DFT results

When RbY(TeO3)2 [Pnma] (with r2SCAN cell and atomic positions) is calculated with TASK, the calculated direct band gap is 4.25 eV. In experiments on BaTi4O9 (Pmmn), a = 3.794, b = 14.527, c = 6.293 Å (on the paper's own axes). We ran PBE+D3 on BaTi4O9 [Pmmn] and found that its length of lattice vector a is 3.790 angstrom, its b lattice parameter is 14.574 angstrom and its cell parameter along the c axis is 6.332 angstrom. When CsTmZnTe3 [Cmcm] is calculated with HSEsol, the ΔHf is -1.27 eV per atom. When SrS (Fm-3m) is measured, the zone-centre TO phonon is 194 cm⁻¹ (NaCl type). We ran RPBE on rock-salt SrS [Fm-3m] and found that its TO phonon frequency at Γ is 160 1/cm. Measurements on Ga4SnSe7 (Pc) find a band gap of 2.55 eV. When Ga4SnSe7 [Pc] is calculated with HSEsol, the calculated Eg is 2.52 eV. When V5Ge3 (P63/mcm) is measured, the volume is 14.23 Å³/atom (diffraction). We ran r²SCAN-L on V5Ge3 [I4/mcm] and found that its atomic volume is 13.7 Å^3/atom. Experimentally, Mg2SiO4 (Pnma) has a volume of 10.37 Å³/atom (diffraction). We ran revPBE+D3 on forsterite (Mg2SiO4) and found that its atomic volume is 10.4 Å^3/atom. When Mn2Al3Si3O11(OH)3 [P21/m] is calculated with LAK (remark: in its own antiferromagnetic order), the magnetization M is 0.00 μB per atom.